## KZnP (potassium zinc phosphide) (space group P6₃/mmc)
DFT-LDA results
average volume per atom: 22.7 Å³/atom
experimental value: volume 24.48 Å³/atom (diffraction)

## AgCuF₆ (silver copper fluoride) (space group R3̄)
SevenNet-l3i5 (machine-learned potential) results
remark: doubtful: it relaxed to a cell whose proportions differ from the given one's by over 8%
average volume per atom: 15.2 Å³/atom

## MgCdZn₂O₄ (magnesium cadmium zinc oxide) (space group R3m)
r²SCAN results
average volume per atom: 12.8 Å³/atom

## CoPt2Cu (space group P4/mmm)
HSE results
average volume per atom: 13.9 Å³/atom

## arsenopyrite-type iridium pernitride, (010) in-plane biaxial strain of +2.4%
CHGNet 0.3.0 (machine-learned potential) results
remark: doubtful
average volume per atom: 9.6 Å³/atom

## PbMgGeO₄ (space group Pmc2₁)
HSE results
average volume per atom: 12.8 Å³/atom

## ScGa₂ intermetallic (space group P2₁/m)
HISS results
average volume per atom: 18.3 Å³/atom
experimental value: ScGa2 (Imma): volume 18.06 Å³/atom (diffraction)

## wurtzite cadmium sulfide, uniaxially strained by -2.25% along [11̄00]
PET-OMAD-S (machine-learned potential) results
average volume per atom: 24.6 Å³/atom
experimental value: unstrained CdS (P63mc): volume 25.12 Å³/atom (diffraction)

## InSbS2 (space group P4/mmm)
MACE-MPA-0 (machine-learned potential) results
average volume per atom: 23.6 Å³/atom

## Ca₃Sr₂BaSi₂Cl₄ (space group C2)
GGA-PBEsol results
remark: doubtful: it relaxed to a cell whose proportions differ from the given one's by over 8%
average volume per atom: 28.5 Å³/atom

## BaRh₃B₂ (barium rhodium boride) (space group P6/mmm), (0001) in-plane biaxial strain of -2%
r2SCAN+SOC results
average volume per atom: 13.7 Å³/atom

## V₇Cr intermetallic (space group I4/mmm)
HISS results
average volume per atom: 12.7 Å³/atom